When YAu<sub>2</sub> (I4/mmm) is calculated with DFT (r2SCAN), the enthalpy of formation is -0.9 eV per atom. In experiments on YAu2 (I4/mmm), the formation enthalpy is -253.8 kJ/mol (high-temperature direct synthesis calorimetry).
When CsPdVF<sub>6</sub> (Imma) is calculated with r2SCAN+U, the enthalpy of formation is -2.6 eV per atom.
We ran r2SCAN+rVV10 on AgAuSe<sub>2</sub> (C2/m) and found that its enthalpy of formation is -0.1 eV per atom.
When Mg3Ag (P63/mmc) is calculated with DFT (r2SCAN), the enthalpy of formation is -0.1 eV per atom.
We ran r2SCAN+rVV10 on Co<sub>3</sub>CrO<sub>4</sub>(OH)<sub>4</sub> (Pm) and found that its enthalpy of formation is -1.5 eV per atom.
When FeTiO<sub>3</sub> (Immm) is calculated with r2SCAN+U, the enthalpy of formation is -2.5 eV per atom. In experiments on FeTiO3 (R-3), the formation enthalpy is -1246.4 kJ/mol, or -2.5836 eV/atom (298 K).
When BaPd<sub>2</sub>Pb<sub>3</sub> (P6/mmm) is calculated with DFT (r2SCAN), the enthalpy of formation is -0.4 eV per atom.
When CeNi<sub>4</sub>Hg (F-43m) is calculated with DFT-PBE, the enthalpy of formation is -0.3 eV per atom.
When Ba<sub>2</sub>(NO<sub>3</sub>)(OH)<sub>3</sub> (P-62m) is calculated with DFT-PBE, the enthalpy of formation is -1.6 eV per atom.
When Cs<sub>2</sub>Se (Fm-3m) is calculated with hybrid DFT (HSE06), the enthalpy of formation is -1.2 eV per atom.
We ran DFT-PBEsol on Mo<sub>3</sub>O<sub>7</sub> (I-4m2) and found that its enthalpy of formation is -1.9 eV per atom.
When AlP (Cmc21) is calculated with HSEsol, the enthalpy of formation is -0.7 eV per atom. Experimentally, AlP (F-43m) has a formation enthalpy of -39.8 kcal/mol (298 K).
When KAg<sub>2</sub>Br<sub>3</sub> (Immm) is calculated with r2SCAN+rVV10, the enthalpy of formation is -0.9 eV per atom.
When CsNaHfCl<sub>6</sub> (F-43m) is calculated with r2SCAN+rVV10, the enthalpy of formation is -2.3 eV per atom.
We ran DFT (r2SCAN) on FeB-type YNi and found that its enthalpy of formation is -0.4 eV per atom.
When NaP (P21/c) is calculated with DFT (r2SCAN), the enthalpy of formation is -0.5 eV per atom.